We ran rev-vdW-DF2 on a sheet of BiSbSe3 (R3m) (2 layers) (remark: doubtful) and found that its conduction band minimum below the vacuum level is 5.24 eV.

In experiments on Al2O3 (phase not stated), the electron affinity is 1.92 eV. When Al2O3(11-20) surface (R3m) (7.6 Å film) is calculated with PBE, the conduction band minimum below the vacuum level is 3.54 eV.

We ran vdW-DF on AlBN2(11-20) surface (P3m1) (4.3 Å film) and found that its conduction band minimum below the vacuum level is 3.14 eV.

When the (11-20) surface of CdZn2Te3 (P3m1) (4.5 Å film) is calculated with HSE06@PBE, the conduction band minimum below the vacuum level is 3.03 eV.

When a sheet of Ge2SSe (P21/m) (2 layers) is calculated with HSE06@PBE, the conduction band minimum below the vacuum level is 3.22 eV.

When the (010) surface of ZrTiO4 (P21/m) (5.4 Å film) is calculated with WC, the conduction band minimum below the vacuum level is 3.78 eV.

In experiments on WS2 (R3m), the electron affinity is 3.62 eV (film, 1 layer, inverse photoemission with UPS). When a 2D sheet of WS2 (P63/mmc) (1 layer) is calculated with PBE+D3(BJ), the conduction band minimum below the vacuum level is 3.73 eV.

We ran PBE on TiIn2MgN4(11-20) surface (P-6m2) (5.3 Å film) and found that its conduction band minimum below the vacuum level is 4.22 eV.

We ran rev-vdW-DF2 on a 2D sheet of Sb2Se2Te (R3m) (2 layers) (remark: doubtful) and found that its conduction band minimum below the vacuum level is 5.35 eV.

We ran LDA on the (110) surface of zinc-blende SiGe (F-43m) (21.8 Å film, hydrogen-capped) and found that its conduction band minimum below the vacuum level is 3.61 eV.

When AlAs (F-43m) is measured, the electron affinity is 3.5 eV (approximate value). When AlAs(110) surface (8.1 Å film) is calculated with PBE+D4, the conduction band minimum below the vacuum level is 4.20 eV.

Measurements on AlN (wurtzite, P63mc) find an electron affinity of 1.9 eV (298 K). We ran LDA on layered hexagonal AlN(0001) surface (8.4 Å film) and found that its conduction band minimum below the vacuum level is 2.41 eV.